First-principles data

r2SCAN predicts that C1 Li1 N1 S1 [C2/m, No. 12] (remark: without LO-TO splitting) has a highest phonon wavenumber at q = 0 (without LO–TO splitting) of 2110 cm-1.
r²SCAN+rVV10 predicts that F2 Mg1 [C2/m, No. 12] (remark: without LO-TO splitting) has a highest phonon wavenumber at q = 0 (without LO–TO splitting) of 627 cm-1. As measured, F2 Mg1 (rutile, P42/mnm) has a highest zone-centre phonon of 511.2 cm⁻¹ (single crystal, 300 K, Raman spectroscopy).
r²SCAN+rVV10 gives K1 Na1 O1 [P4/nmm, No. 129] (remark: without LO-TO splitting) a highest phonon wavenumber at q = 0 (without LO–TO splitting) of 346 cm-1.
r²SCAN+rVV10 predicts that Hg1 Rb2 S2 [I4/mmm, No. 139] (remark: without LO-TO splitting) has a highest phonon wavenumber at q = 0 (without LO–TO splitting) of 378 cm-1.